Calculated properties

Compound	Space group	System	experiment	Theory	Remark	Result
Li₆Ca₃MgP₂N₈(101̄) surface	P1	-	-	r²SCAN	may be polar	surface formation energy 1.09 J/m²
Cs₇Pt₄AuBr₈Cl₁₆	Cmm2	-	-	HSEsol	-	net magnetization 0.00 Bohr magnetons per atom
UZr₂C₃	Immm	-	-	r²SCAN	-	formation energy per atom -0.76 eV atom⁻¹
BaLa₃Ga₄	Pmm2	-	-	r2SCAN+rVV10	-	formation energy per atom -0.60 eV atom⁻¹
MgHf(BO₃)₂	R3̄	-	-	a hybrid's calculation of manganese's light (HSE06 ΔSCF on r2SCAN+U's structure, scaled to measurement)	-	Mn²⁺ emission energy 1.98 eV
Hf2ON2	P1	-	-	r²SCAN	-	bulk modulus K 226 GPa
PdAl2F8	C2/m	-	-	r²SCAN	-	atomic volume 12.9 Å^3/atom
BaAg₃₅	P6̄m2	-	-	r²SCAN	-	ρ 10.00 g cm⁻³; energy relative to the most stable decomposition products 62 meV/atom; crystal binding energy relative to isolated atoms 2.81 eV atom⁻¹; density of states at the Fermi level 0.27 per eV per atom
CoRuGa₂	Fm3̄m	-	-	r²SCAN	-	formation energy per atom -0.27 eV atom⁻¹
KAc₂AsTe₂	P3̄m1	neutral Te vacancy (V_{Te}), tellurium chemical potential at its upper limit	-	r2SCAN+rVV10	-	ΔE_f 3.86 eV
Na₁₇CaMg₁₈RhBi₁₇	Pmm2	-	-	r2SCAN+rVV10	the magnetic order is undecided	net magnetization 0.02 Bohr magnetons per atom
Ba₄IrO₇	C2	-	-	r²SCAN	-	highest magnetic moment on any atom 1.14 Bohr magnetons; saturation magnetisation μ_0M_s 0.00 T; energy advantage of parallel spin alignment over the best alternative arrangement -10 meV per magnetic atom
KLiTlGaF₆	F4̄3m	-	-	r²SCAN	-	atomic volume 13.2 Å^3/atom
ZnSc₄Hf(AsO₄)₆	Cm	-	-	evGW0 from r2SCAN	-	smallest direct gap from eigenvalue self-consistent GW0 6.46 eV
V₂Mn₃As₃(101̄0) surface	P6₃/mcm	-	-	r2SCAN+rVV10	-	surface formation energy 1.00 J/m²
RuSbTe	Pnma	-	-	r²SCAN	-	bulk modulus K 90 GPa
ThSi	Cmcm	(150) surface	-	r2SCAN+rVV10	-	work function Φ 3.14 eV
RbAgIn₂O₄	P3̄m1	-	-	an optimally tuned hybrid (PBE-based)	-	SR exact-exchange weight from optimal tuning 22.5 %; second central moment of the Wannier function used in the tuning procedure 1.53 Å²
CrV₂Te₃(112̄0) surface	P6₃22	slab: large	-	RPBE	-	hydrogen adsorption energy calculated with the RPBE functional -0.10 eV
Mg3WN4	Pmn21	-	-	r2SCAN+rVV10	-	ρ 5.09 g cm⁻³; energy relative to the most stable decomposition products -130 meV/atom; crystal binding energy relative to isolated atoms 5.23 eV atom⁻¹
Cd₂GeSiP₄(110) surface	I4̄	-	-	r²SCAN	-	surface formation energy 0.76 J/m²
PbBi₂S₄	Pnma	-	density 7.04 g/cm³ (galenobismutite)	r2SCAN+rVV10	-	ρ 7.17 g cm⁻³; energy relative to the most stable decomposition products -4 meV/atom; crystal binding energy relative to isolated atoms 3.43 eV atom⁻¹
tungstic oxide (WO₃)	P6	(101̄0)-oriented surface	-	learned potential, on a structure that it relaxed and DFT didn't	-	ML-potential ΔE_ads(H₂O) on the ML-relaxed, not DFT-relaxed, structure -1.03 eV; ML-potential ΔE_ads(NH₃) on the ML-relaxed, not DFT-relaxed, structure -1.44 eV; MLIP adsorption energy difference (H₂O minus NH₃) on an MLIP-relaxed structure without DFT relaxation 0.40 eV
Nb2GeC MAX phase	P63/mmc	(10-10) surface	-	r2SCAN+rVV10	-	work function Φ 4.11 eV